First-principles data

Co2PtPd in P4/mmm, (110) surface, 9.3 Å film by HSE06 (remark: doubtful: the cells may be in different spin or electronic states, so their differences needn't come from the stated change) -> work function Φ 4.68 eV
copper(I) tetrabromoaluminate in C2, #5 by PBEsol -> a-axis length 8.118 Å, unit-cell parameter b 10.43 Å, c 5.741 Å, density ρ 3.963 g/cm^3, average nearest-neighbor distance 2.342 Å, mean interatomic distance between aluminum and its 4 nearest neighbouring atoms 2.326 Å
Pb2HgF6 in Immm by PBEsol -> electron effective mass 1.08 m_0
Ga₂Se₅ in C2/m, #12 by r²SCAN+D3(BJ) -> hole effective mass mh* harmonically averaged over directions 0.732 m_0, Hill-averaged shear modulus GH 15.55 GPa, Young's modulus E in the Hill approximation 38.01 GPa
NiK₃O₂ in P4₂/mnm, #136, point defect V_K⁰ (12-fold site), vs. pure elements, 24 atoms/cell by HSE06 (remark: doubtful: it includes the strain energy of another functional's geometry) -> E_f 0.63 eV
ZnAgNiLa₂(001) in P2₁/m, #11, 13.8 Å thick film by WC (remark: doubtful: it includes the strain energy of another functional's geometry) -> surface energy per unit area 0.99 J/m^2
Ga₂MgTe₄ in I4̄2m, #121 by optB86b-vdW -> electron effective mass 0.10 m_0
Bi₃PtBa in Pmn2₁, #31 by HSE06 (remark: doubtful: it includes the strain energy of another functional's geometry) -> formation enthalpy -0.57 eV atom⁻¹
Ca2Al2O5 in Ima2, Ge substituting for Al (4-fold site), 1 in 8 by GW (G0W0@r²SCAN) (remark: doubtful) -> computed largest energy gap near the Fermi level 2.514 eV
ordered MoVS₃.₅Se₀.₅ in P1, #1, point defect P_S (site 1 of 7), 1 out of 14 by r²SCAN+D3(BJ)-ATM -> substitutional energy 1.81 eV
MnNiSn in P63/mmc by rMS-RPBEl (remark: doubtful: it includes the strain energy of another functional's geometry) -> formation enthalpy -0.21 eV atom⁻¹
Ta4FePt in P4/mcc, (101) surface, 3.9 Å film by PBEsol -> work function Φ 4.32 eV
Sb2S3 in P-1 by r²SCAN+D3(BJ) -> computed largest energy gap near the Fermi level 2.105 eV, computed occupied-unoccupied gap 2.105 eV [measured: Sb2S3 (orthorhombic, Pnma): band gap = 1.7 eV (300 K)]
La₂OS₂ in Ibam, #72, point defect As_O, 1 out of 6 by PBEsol -> computed occupied-unoccupied gap 0.000 eV
post-perovskite sodium zinc fluoride in Cmcm, #63, point defect V_F⁰ (site 2 of 2), calculated in a cell of 30 atoms by DD-RSH-CAM -> computed largest energy gap near the Fermi level 5.988 eV, computed occupied-unoccupied gap 3.573 eV, net spin magnetisation per cell 1 μB, largest on-site spin moment 0.146 μB
ordered Hf₀.₅Zr₀.₅S₁.₅Te₀.₅ in Pm, #6, sheet, 2-layer slab by HSE06+D3 -> CBM depth below vacuum 4.86 eV
NiPd₆Mn in P4/mmm, #123 by LDA -> density of states within about 0.4 eV of the Fermi energy 1.439 states/eV per atom, spin polarisation near the Fermi level -13.54 %, largest on-site spin moment 3.814 μB
ordered CuBS₁.₅Se₀.₅ in C2, #5, point defect Te_S (site 2 of 2), 1 out of 12 by LDA (remark: doubtful: it includes the strain energy of another functional's geometry) -> substitutional energy 2.07 eV
wolframite-type ScNbO4 in P2/c, (110) surface, 7.3 Å film by PBEsol -> ionization energy 6.80 eV
BaTiAs2O8 in P-3 by DD-r²SCANH -> computed largest energy gap near the Fermi level 5.914 eV, computed occupied-unoccupied gap 5.914 eV
Al₃Ru₄Mo in I4/mmm, #139, point defect Ag_Ru, 1 out of 16 by HSE06 -> density of states within about 0.4 eV of the Fermi energy 0.153 states/eV per atom
Ga₂InP₂Sb(100) in Imm2, #44, 8.1 Å thick film by r²SCAN+SOC -> CBM depth below vacuum 3.91 eV
RhMnCl₆ in C2, #5, sheet, 1 ML by rev-vdW-DF2 (remark: doubtful: the gap is so narrow that the bands may be inverted) -> hole effective mass mh* harmonically averaged over directions 4.053 m_0
CoPtO₂ in R3̄m, #166, point defect Mn_Pt, 1 out of 7 by r2SCAN -> a-axis length 2.825 Å, c 17.84 Å, mean distance between the dopant and its 2 nearest neighbours 1.980 Å, relative change in volume per atom 0.046 %
MnCoCaGe₂(100) in I4̄m2, #119, 3.9 Å thick film by HSEsol (remark: doubtful) -> work function Φ 3.52 eV
RhY₂Si₂, (100) film, film thickness ~13 Å, plane indexed on the ordered lattice, La replacing the outermost Y atoms by N12 -> density of states within about 0.2 eV of the Fermi energy 0.664 states/eV per atom
CrW₅ in C2/m, #12 by MACE-MPA-0 (machine-learned potential) -> volume 15.4 Å³ per atom
Al₂Hf₃ in P4₂/mnm, #136 by PBEsol -> volume 19.2 Å³ per atom
SnZnAgZr in Pmmm, #47, point defect Ge_Sn, 1 out of 8 by HSE06 -> substitutional energy -0.07 eV
InAl2Sb3 in Imm2, (010) surface, 6.7 Å film by LDA (remark: doubtful: it includes the strain energy of another functional's geometry) -> surface energy per unit area 0.74 J/m^2
CeNiGa in P-62m by r2SCAN -> a-axis length 6.841 Å, c 3.977 Å [measured: a = 6.951, c = 3.979 Å]
ordered Ga₀.₆Al₀.₄P₀.₆Sb₀.₄(100) in Imm2, #44, 8.1 Å thick film by PBEsol -> CBM depth below vacuum 4.24 eV